Formula  Space group  System  Theory  Remark  Result  observed
tetragonal Hf2CN  P4/nmm  4 + 4 superlattice  DFT (PBE)  -  mean atomic volume 12.1 Å³ per atom  -
rhombohedral LaYCF  R3m  1 + 1 superlattice  WC  -  electronic density of states near the Fermi level (within about 0.4 eV) 0.348 states/eV per atom  -
tetragonal ordered Cd0.25Mg0.25Zn0.5S  P-42m  -  DFT (PBE)  -  ΔEf -0.90 eV/atom  -
cubic ordered Si0.5Ge0.5O2  F-43m  -  DFT (LDA)  -  average electron effective mass 0.62 m₀  -
Bi2Se3  -  ultrathin sheet  PBE+D4  -  ΔEf -0.29 eV/atom  -
Li2SrTaNbO7  P4/mmm  2 + 2 superlattice  DFT (PBE)  -  hole effective mass (harmonic mean over directions) 1.812 m₀  -
tetragonal Fe2PdNi  P4/mmm  -  DFT (PBEsol)  -  magnetic moment per atom 1.64 μ_B/atom  -
Fe2SeTe  P-6m2  -  RPBE  -  theoretical band-gap energy 0.00 eV  -
rhombohedral ordered K0.5Na0.5Ta0.5Nb0.5O3  R3  1 + 1 superlattice  DFT (r2SCAN)  -  theoretical band-gap energy 2.68 eV  -
PbI2  -  ultrathin sheet, two layers, parallel, I over a deeper I  r2SCAN+D3(BJ)  -  VBM depth below vacuum 6.59 eV  -
HfSTe  -  ultrathin sheet  PBE+D3(BJ)  -  ΔEf -1.14 eV/atom  -
trigonal ordered LuAuSn0.5Ge0.5  P3m1  2 + 2 superlattice  DFT (LDA)  -  theoretical band-gap energy 0.00 eV  -
trigonal ordered Sc0.5Al0.25Ga0.25N  P3m1  3 + 3 superlattice  DFT (PBEsol)  -  mean atomic volume 12.5 Å³ per atom  -
tetragonal AgPtCuAl  P4/mmm  2 + 2 superlattice  DFT (r2SCAN)  doubtful: it includes the strain energy of another functional's geometry  ΔEf -0.37 eV/atom  -
rhombohedral AlYO3  R-3c  -  DFT (PBEsol)  -  theoretical band-gap energy 5.06 eV  -
tetragonal ZnSnO2  P4/nmm  2 + 2 superlattice  DFT (LDA)  -  mean atomic volume 13.6 Å³ per atom  -
orthorhombic ordered TaSi0.75Ge0.25  Pmmm  -  MS2  -  electronic density of states near the Fermi level (within about 0.4 eV) 0.421 states/eV per atom  -
monoclinic Hf4CN3  C2/m  -  PET-OMAD-S (machine-learned potential)  -  Voigt–Reuss–Hill shear modulus 165.1 GPa; Young's modulus E in the Hill approximation 408.0 GPa; ω_max(Γ) of the simulation cell 639.3 cm^-1; Poisson's ratio from the Hill-averaged bulk and shear moduli 0.235; vL (polycrystal) 5.887 km s⁻¹; vt (polycrystal) 3.464 km s⁻¹  -
WSe2  -  ultrathin sheet  PET-OMat-S (machine-learned potential)  doubtful: it includes the strain energy of another functional's geometry  ΔEf -0.55 eV/atom  -
orthorhombic Ti2TaVMo2  Imm2  1 + 1 superlattice  DFT (PBE)  -  mean atomic volume 16.6 Å³ per atom  -
GaSe  -  sheet  LAK  -  VBM depth below vacuum 6.11 eV  -
hexagonal NbMoSe4  P-6m2  -  PBE+D3(BJ)  -  electronic density of states near the Fermi level (within about 0.4 eV) 0.390 states/eV per atom  -
hexagonal ordered Hf0.5Zr0.5N  P-6m2  -  DFT (PBEsol)  -  mean atomic volume 11.6 Å³ per atom  -
MoSTe  -  ultrathin sheet  r2SCAN+rVV10  doubtful  VBM depth below vacuum 4.62 eV  -
cubic BaSnO3  Pm-3m  -  DFT (PBEsol)  -  mean atomic volume 14.1 Å³ per atom  volume 13.87 Å³/atom (diffraction)
cubic Zr4H7O  P-43m  -  DFT (PBEsol)  -  theoretical band-gap energy 0.00 eV  -
tetragonal Ni4GaGeAl2  P4/mmm  1 + 1 superlattice  MACE-MPA-0 (machine-learned potential)  doubtful: it relaxed to a cell whose proportions differ from the given one's by over 8%  Voigt–Reuss–Hill shear modulus 36.62 GPa; Young's modulus E in the Hill approximation 102.0 GPa; single-crystal elastic constant C11 233.7 GPa; single-crystal elastic constant C12 83.54 GPa; single-crystal elastic constant C13 156.9 GPa; single-crystal elastic constant C33 173.6 GPa  -
rutile VO2  -  -  revPBE  -  magnetic moment per atom 0.33 μ_B/atom  -
MoSe2  -  ultrathin sheet, two layers, turned 180°, Se over Se  PBE+D3(BJ)  -  interlayer binding energy Eb of the two sheets 0.363 J m⁻²  -
hexagonal ordered W0.5Mo0.5Se2  P-6m2  -  DFT (LDA)  doubtful: it includes the strain energy of another functional's geometry  ΔEf -0.66 eV/atom  -
cubic SrH2  Fm-3m  -  PBE+D3(BJ)  -  vL (polycrystal) 4.853 km s⁻¹; vt (polycrystal) 2.906 km s⁻¹; θD from the mean sound velocity 377.4 K  -
NiBr2  -  ultrathin sheet, two layers, turned 180°, Br over Br  DFT (PBE)  -  highest spin magnetic moment among all atomic sites 1.406 μB  -